DFT results

Ba2CaCl6 (space group #189) was studied in PET-OMat-S (machine-learned potential), where its second-order elastic constant C44 equals 17.57 GPa, its Poisson's ratio (Voigt–Reuss–Hill average) equals 0.328, its polycrystalline longitudinal sound velocity equals 3.924 km/s, its polycrystalline transverse sound velocity equals 1.986 km/s and its Debye temperature from elastic constants equals 219.5 K. Ta2GeC (space group #194) was studied in r²SCAN (remark: without LO-TO splitting), where its top zone-centre optical mode equals 632 cm^-1. Cs2SrCaI6 (space group #225) was studied in PET-MAD-S 1.6 (machine-learned potential) (remark: without LO-TO splitting), where its top zone-centre optical mode equals 180 cm^-1. gray As (space group R-3m) (-3% uniaxial strain along [11-20], other dimensions held) was studied in r2SCAN+D3(BJ) (remark: without LO-TO splitting), where its top zone-centre optical mode equals 259 cm^-1. In the lab, unstrained As (R-3m) shows a highest zone-centre phonon of 255.7 cm⁻¹ (single crystal, Raman scattering at room temperature). InAl2GaAsSb3 (space group #6) was studied in r²SCAN (remark: without LO-TO splitting), where its top zone-centre optical mode equals 326 cm^-1. Within rev-vdW-DF2, HfS2 (space group #166) (uniaxial strain ε = +0.5% along [0001]) is found to have a theoretical E_gap of 0.89 eV. Experimentally, unstrained HfS2 (P-3m1) has a band gap of 2.02 eV (300 K, transmittance and thermoreflectance). Within BEEF-vdW, Ti4Cd3Hg (space group I4/mmm) is found to have an E_form of 0.09 eV atom⁻¹. Mg3AuAg2 (space group #123) was studied in PET-MAD-S 1.6 (machine-learned potential), where its cell volume per atom equals 17.8 Å^3/atom. Within PBEsol, AgTlSnCl3F3 (space group #1) is found to have a compression modulus of 12 GPa. Within evGW0@r2SCAN, InAl4Sb5 (space group #82) (cell parameters taken from GaAl4Sb5) is found to have a theoretical E_gap of 1.70 eV. Within LDA+SOC, Mo3Co (space group #223) is found to have a density of states within about 0.2 eV of the Fermi energy of 1.303 states/eV per atom, a maximum spin magnetic moment on a single atom of 0.724 Bohr magnetons and a largest single-atom μ_orb (magnitude) of 0.061 Bohr magnetons. Within PET-OMAD-S (machine-learned potential), NbIr3 (space group #221) (uniaxial strain ε = +2% along [111]) is found to have a ΔE vs. the undeformed cell of 9.867 meV/atom and a uniaxial stress (+ tensile, − compressive) of 10.70 GPa. BeHg2TeSe2 (space group #36) was studied in PBEsol, where its m_e* equals 0.05 m0. Li2Ba2ZrS5 (space group #12) (biaxially strained by +1% in the (001) plane) was studied in DSH, where its theoretical minimum direct band gap equals 2.821 eV. Ca4SeTe3 (space group #65) was studied in r²SCAN, where its minimum optical phonon frequency ω_min at the Γ point (imaginary modes negative) equals 63.29 cm^-1. Within LAK, Ir4CuPd5 (space group P2/m) (remark: doubtful: it includes the strain energy of another functional's geometry) is found to have a mixing energy relative to Ir2Pd3 and Ir2Cu3 in the R-3m structure of -15.58 meV/atom. Within HSE06, HfVSi2O7 (space group #5) (at a pressure of 1.5 GPa) is found to have a maximum spin magnetic moment on a single atom of 2.428 Bohr magnetons. Within EAM (force field), Ta2Mo3W (space group #65) is found to have a polycrystalline transverse sound velocity of 2.715 km/s and a Debye temperature from elastic constants of 355.9 K. Within PBEsol, Ba2Tl2O5 (space group #46) (biaxially strained by -1.2% in the (001) plane) is found to have a cell volume per atom of 17.8 Å^3/atom. When unstrained Ba2Tl2O5 (Pnma) is measured, the volume is 18.17 Å³/atom (diffraction). AlIn3Si2S2 (space group C2) was studied in r²SCAN, where its average high-frequency dielectric constant equals 9.794 and its polarization-averaged long-wavelength refractive index equals 3.130. AuPd2Zn (space group #139) was studied in optB88-vdW, where its cell volume per atom equals 15.7 Å^3/atom. Within PET-OMAD-S (machine-learned potential), WMoSi2 (space group #99) is found to have a cell volume per atom of 13.8 Å^3/atom. Within WC, Rh5Al3 (space group #65) is found to have a theoretical E_gap of 0.00 eV. Within r²SCAN, Ba2Bi3 (space group #71) (biaxially strained by -1% in the (001) plane) is found to have a lattice constant a of 4.761 Å, a b lattice parameter of 7.901 Å, a lattice constant c of 10.30 Å, a crystallographic density D_x of 7.727 g/cc, a mean distance to the closest neighbouring atom of 3.428 Å and a minimum first-shell coordination distance d_min of Ba of 3.679 Å. Measurements on Ba2Bi3 (Immm) find a = 4.819, b = 7.989, c = 9.982 Å (293 K, diffraction, on the paper's own axes).